With MS-PBEl, we obtain for Sr3CaS2O2 [Cmmm] an enthalpy of formation of -2.2 eV atom⁻¹.

Calculations on BeCd4SeTe4 [Imm2] with r2SCAN0 yield a computed minimum direct band gap of 2.557 eV.

Calculations on VRh2Ga [Fm-3m] with PBEsol+DMFT yield a maximum PM-phase persistent d-shell moment of 1.203 μB, an instantaneous d-shell moment (maximum over sites) of 2.104 μB and a quasiparticle mass enhancement of 1.810.

With r²SCAN, we obtain for Sr2OI2 [Ibam] (-1% equibiaxial strain in (100)) (remark: without LO-TO splitting) an ω_max(Γ) of 457 cm-1.

Calculations on GaNaH4 [F-43m] with GAM yield an electron effective mass of 0.56 mₑ.

With r²SCAN, we obtain for CdGa4Bi4Te [R3m] a length of lattice vector a of 4.516 Å, a length of lattice vector c of 55.53 Å, a crystallographic density D_x of 6.881 g cm⁻³, an average nearest-neighbor distance of 2.747 Å, a shortest Cd–X distance (X in the first shell) of 2.844 Å and a d_max from Cd to its first coordination shell of 2.868 Å.

Calculations on CuNi7 [Fm-3m] with GGA-PBEsol yield a lowest Γ-point phonon frequency excluding acoustic modes (imaginary reported as negative) of 144.7 cm-1.

Calculations on L21 InPd2Zr with GGA-PBEsol yield a computed VBM–CBM gap of 0.0 eV. Experiment gives it a band gap of 0 eV (Heusler, a metal, no gap).

With SCAN, we obtain for MnSb2 [I4/mcm] a density of states N(E) averaged over approximately E_F ± 0.2 eV of 0.502 states/eV per atom and a highest spin moment of any atom of 3.742 μB. In experiments on MnSb2 (Pnnm), the ordered moment is 2.7 μB (for Mn, 4 K, powder neutron diffraction).

Calculations on ZnSr2O3 [Immm] with MGGAC yield a computed VBM–CBM gap of 3.1 eV.

Calculations on SnCaRb2O4 [P2/m] with r2SCAN+D3(BJ) yield an average high-frequency dielectric constant of 3.472 and an orientationally averaged refractive index in the long-wavelength limit of 1.863.

Calculations on BiAgFr2Br3Cl3 [Fmm2] with GAM (remark: doubtful: it includes the strain energy of another functional's geometry) yield a mixing energy relative to Fr2AgBiCl6 and Fr2AgBiBr6 in the Fm-3m structure of 5.139 meV per atom.